Calculated properties

With LDA, we obtain for cubic Ag₄InY (F4̄3m) (-0.5% equibiaxial strain in (001)) a ρ of 9.422 g/cc, a mean nearest-neighbor separation of 2.848 angstrom, a shortest bond length from Ag to its first coordination sphere of 2.690 angstrom, a maximum first-shell bond length around silver of 2.711 angstrom and an out-of-plane strain normal to (001) of 0.559 %.
Calculations on cubic GaLu₂Mg (Fm3̄m) with PBEsol yield a ρ of 8.432 g/cc, a mean nearest-neighbor separation of 3.051 angstrom, an a of 7.046 angstrom and a mean distance between the gallium site and the 8 closest atoms of 3.051 angstrom.
With PBE, we obtain for rhombohedral ordered Ta₀.₇₅Nb₀.₂₅Co₂ (R3m) ((112̄0)-layered antiferromagnetic order) a ρ of 12.13 g/cc and a mean nearest-neighbor separation of 2.500 angstrom.
With PBEsol, we obtain for hexagonal ordered MoAs₀.₅P₀.₅ (P6̄m2) a ρ of 8.263 g/cc, a mean nearest-neighbor separation of 2.464 angstrom, an a of 3.254 angstrom, a length of lattice vector c of 6.528 angstrom and a mean distance between the molybdenum site and the 6 closest atoms of 2.489 angstrom.
With PBEsol, we obtain for tetragonal O₆Sn₂TiZr (P4/mmm) a ρ of 6.070 g/cc, a mean nearest-neighbor separation of 2.137 angstrom, an a of 5.656 angstrom, a length of lattice vector c of 4.041 angstrom and a mean distance between the tin site and the 12 closest atoms of 2.838 angstrom.
With PBEsol, we obtain for monoclinic Si₂TaZr (P2₁/m) a ρ of 8.507 g/cc, a mean nearest-neighbor separation of 2.536 angstrom, an a of 5.127 angstrom, a cell parameter along the b axis of 3.762 angstrom, a length of lattice vector c of 6.648 angstrom and an interaxial angle β in the conventional cell of 91.41 °.
Calculations on Sn2CSiO8 (Cmmm) with PBEsol yield a ρ of 5.114 g/cc, a mean nearest-neighbor separation of 1.662 angstrom, an a of 6.281 angstrom, a cell parameter along the b axis of 7.219 angstrom, a length of lattice vector c of 5.808 angstrom and a mean distance between the carbon site and the 6 closest atoms of 2.028 angstrom.
Calculations on cubic LiPt (P2₁3) with r2SCAN yield a ρ of 12.66 g/cc, a mean nearest-neighbor separation of 2.410 angstrom, an a of 4.732 angstrom and a mean distance between the lithium site and the 7 closest atoms of 2.538 angstrom.
Calculations on rhombohedral ordered SnS₀.₅Se₀.₅ (R3̄m) with PBE yield a ρ of 5.508 g/cc, a mean nearest-neighbor separation of 2.953 angstrom, an a of 4.206 angstrom, a length of lattice vector c of 20.57 angstrom and a mean distance between the tin site and the 6 closest atoms of 2.973 angstrom.
Calculations on trigonal OSeZn₂ (P3m1) with r2SCAN yield a ρ of 5.532 g/cc, a mean nearest-neighbor separation of 2.128 angstrom, an a of 3.636 angstrom, a length of lattice vector c of 11.84 angstrom and a mean distance between the oxygen site and the 4 closest atoms of 2.101 angstrom.
Calculations on PbSiCSn (P3m1) with rev-vdW-DF2 yield a ρ of 7.495 g/cc, a mean nearest-neighbor separation of 2.449 angstrom, an a of 3.285 angstrom, a length of lattice vector c of 26.03 angstrom and an average first-shell bond length around the Pb site of 3.054 angstrom.
Calculations on orthorhombic ordered Hf₀.₅Zr₀.₅O₂ (Cmmm) with LDA yield a ρ of 7.512 g/cc, a mean nearest-neighbor separation of 2.066 angstrom, an a of 6.779 angstrom, a cell parameter along the b axis of 6.793 angstrom, a length of lattice vector c of 3.203 angstrom and a mean distance between the zirconium site and the 6 closest atoms of 2.084 angstrom.
Calculations on ZrSi4C5 (R3m) with PBE yield a ρ of 3.775 g/cc, a mean nearest-neighbor separation of 1.928 angstrom, an a of 3.172 angstrom, a length of lattice vector c of 39.93 angstrom and a mean distance between the zirconium site and the 4 closest atoms of 2.136 angstrom.
Calculations on trigonal Ge₂Te₅Y₂ (P3̄m1) with r²SCAN+rVV10 yield a ρ of 5.736 g/cc, a mean nearest-neighbor separation of 2.981 angstrom, an a of 4.298 angstrom, a length of lattice vector c of 17.39 angstrom and a mean distance between the yttrium site and the 3 closest atoms of 2.959 angstrom.
Calculations on Bi2Ru2O7 (Fd-3m) (-1% biaxial strain in the (110) plane) with r2SCAN yield a ρ of 9.025 g/cc, a mean nearest-neighbor separation of 2.046 angstrom, a shortest bond length from Ru to its first coordination sphere of 1.977 angstrom, a maximum first-shell bond length around ruthenium of 1.998 angstrom and an out-of-plane strain normal to (110) of 0.771 %.
In experiments on BaTiO3 (Amm2), a = 3.981, b = 5.671, c = 5.69 Å (diffraction, on the paper's own axes). In experiments on BaTiO3 (tetragonal, P4mm), the density is 5.9988 g/cm³ (single crystal, 298 K). Calculations on orthorhombic barium metatitanate with PBE yield a ρ of 5.715 g/cc, a mean nearest-neighbor separation of 2.069 angstrom, an a of 3.982 angstrom, a cell parameter along the b axis of 5.808 angstrom, a length of lattice vector c of 5.859 angstrom and an average first-shell bond length around the O site of 1.927 angstrom.
Calculations on CGeSi (Imma) with PBEsol yield a ρ of 4.255 g/cc, a mean nearest-neighbor separation of 2.027 angstrom, an a of 3.138 angstrom, a cell parameter along the b axis of 3.711 angstrom, a length of lattice vector c of 15.12 angstrom and a mean distance between the carbon site and the 4 closest atoms of 1.937 angstrom.
Calculations on orthorhombic AlB₂Re₂ (Cmmm) with PBEsol yield a ρ of 13.26 g/cc, a mean nearest-neighbor separation of 2.116 angstrom, an a of 3.032 angstrom, a cell parameter along the b axis of 11.55 angstrom, a length of lattice vector c of 3.010 angstrom and a mean distance between the rhenium site and the 6 closest atoms of 2.297 angstrom.
Calculations on tetragonal O₆Pb₂RuZr (P4/mmm) with PBE yield a ρ of 8.510 g/cc, a mean nearest-neighbor separation of 2.183 angstrom, an a of 4.098 angstrom, a length of lattice vector c of 8.165 angstrom and a mean distance between the ruthenium site and the 6 closest atoms of 2.024 angstrom.
Measurements on Ta (Im-3m) find a density of 16600 kg/m³, or 16.6 g/cm³ (at STP). With r2SCAN, we obtain for fcc elemental tantalum a ρ of 16.08 g/cc, a mean nearest-neighbor separation of 2.978 angstrom, an a of 4.212 angstrom and a min. NN distance for Ta of 2.978 angstrom.
Experimentally, unstrained SrTe (rock-salt, Fm-3m) has a density of 4.83 g/cm³. With PBE, we obtain for rock-salt strontium monotelluride (Fm3̄m) (uniaxial strain ε = +1.2% along [001]) a ρ of 4.662 g/cc, a mean nearest-neighbor separation of 3.357 angstrom, a shortest bond length from Sr to its first coordination sphere of 3.357 angstrom, a maximum first-shell bond length around strontium of 3.402 angstrom and a mean transverse normal strain of -0.151 %.
As measured, InN (hexagonal, P63mc) has a density of 6.88 g/cm³ (298 K). Calculations on InN (P-6m2) with r2SCAN yield a ρ of 8.188 g/cc, a mean nearest-neighbor separation of 2.361 angstrom, an a of 3.216 angstrom, a length of lattice vector c of 2.916 angstrom and a min. NN distance for In of 2.361 angstrom.
Calculations on CdZnSSe (P3m1) with PBE yield a ρ of 4.866 g/cc, a mean nearest-neighbor separation of 2.482 angstrom, an a of 4.085 angstrom, a length of lattice vector c of 6.819 angstrom and a mean distance between the zinc site and the 4 closest atoms of 2.459 angstrom.
Calculations on InBiNF (P3m1) with PBE+D3(BJ) yield a ρ of 7.660 g/cc, a mean nearest-neighbor separation of 2.154 angstrom, an a of 3.513 angstrom, a length of lattice vector c of 7.236 angstrom and a mean distance between the indium site and the 3 closest atoms of 2.123 angstrom.